Computed values

With DD-r2SCANH, we obtain for strontium nitride fluoride (Sr2NF) (space group Fd-3m, cubic) a theoretical band gap of 3.2 eV.
With HSE12, we obtain for CaZn2Al2 (space group Fmmm) a theoretical band gap of 0.0 eV.
Calculations on NaAlSe2S (space group Cm) with GGA-PBEsol (remark: doubtful: it relaxed to a cell whose proportions differ from the given one's by over 8%) yield a theoretical smallest direct gap of 0.322 eV.
With HISS, we obtain for W3Ta4Mo5 (space group Imm2) a theoretical band gap of 0.0 eV.
With rVV10, we obtain for Te3SeO8 (space group Pm, monoclinic) a volume of 16 Å³ per atom. In experiments on Te3SeO8 (P-1), the volume is 14.64 Å³/atom (diffraction).
With MS-PBEl, we obtain for LaNi2Sn (space group R-3m) a volume of 20 Å³ per atom.
With HSE06+D3(BJ), we obtain for BiScO2I2 (space group P4mm, tetragonal) a bulk modulus of 46 GPa.
Calculations on CuBa2S3 (space group Immm, orthorhombic) with MACE-MPA-0 (machine-learned potential) yield a lowest optical phonon at the zone centre (negative if imaginary) of 44.65 cm⁻¹.
With HSE06 hybrid DFT, we obtain for Sc4O2SbTe (space group P-6m2, hexagonal) a density of states within about 0.2 eV of the Fermi level of 0.317 states/eV per atom.
Calculations on AlPt2 (space group Cmc21, orthorhombic) with EAM (force field) (remark: doubtful: it relaxed to a cell whose proportions differ from the given one's by over 8%) yield a lowest optical phonon at the zone centre (negative if imaginary) of 47.08 cm⁻¹.
With r2SCAN meta-GGA, we obtain for Ga3InNP2As (space group Pmm2, orthorhombic) a density of 5.058 g/cm³, a mean distance to the nearest neighbour of 2.192 Å, a lattice constant a of 3.827 Å, a lattice constant b of 7.589 Å, a lattice constant c of 5.367 Å and a mean distance from In to its nearest neighbour of 2.246 Å.
Calculations on PdSeO3 (space group P21/m) (-0.8% biaxial strain in the (001) plane) with DFT-LDA yield an energy relative to the unstrained cell of 0.337 meV/atom and a mean in-plane stress, positive in tension of -0.300 GPa.